Simulation summary

CdCu$_2$SiS$_2$Te$_2$ (Fmm2, #42) / HSE06 / calculated smallest direct gap 1.252 eV
HfBi$_2$CaO$_6$ (R3, #146), -1.2% biaxial strain parallel to (0001) / HSE06 / calculated smallest direct gap 4.435 eV / strain energy per atom 2.672 meV per atom / average in-plane normal stress (+ tensile, − compressive) -2.414 GPa
Ga$_3$In$_3$Y$_2$N$_8$ (P3m1, #156), fixed Sc$_2$In$_3$Ga$_3$N$_8$ cell / HSE06 / calculated smallest direct gap 1.845 eV
PbSr$_3$Se$_4$ (P4/mmm, #123), -0.5% biaxial strain parallel to (001) / r²SCAN+rVV10 / calculated smallest direct gap 1.552 eV
ThLiNSe (R$\bar{3}$m, #166) / PBEsol+SOC / calculated smallest direct gap 1.806 eV
zircon lutetium orthovanadate, +2% axial strain in the [110] direction / PBEsol / calculated smallest direct gap 2.916 eV; vs measured: unstrained LuVO4 (I41/amd): band gap 3.76 eV (optical absorption)
Al$_3$PAs$_2$ (I$\bar{4}$m2, #119), +1% biaxial strain parallel to (001) / M05-2X / calculated smallest direct gap 4.553 eV
HfRb$_2$Cl$_2$I$_4$ (C2/m, #12), uniaxially strained by +1% along [100], zero transverse strain / LAK / calculated smallest direct gap 2.871 eV
NaSrRhF6 (No. 149) / r²SCAN-L / calculated smallest direct gap 2.370 eV
ordered Sr$_{0.5}$Ba$_{0.5}$O$_2$ (C2, #5), fixed SrCaO$_4$ cell / r2SCAN (remark: doubtful) / calculated smallest direct gap 3.176 eV
SrGa4O7 (C2/c) / RS-DDH / calculated smallest direct gap 5.777 eV
SnCu$_2$O$_2$ (C2/c, #15), fixed Cu$_2$PbO$_2$ cell / WC / calculated smallest direct gap 1.123 eV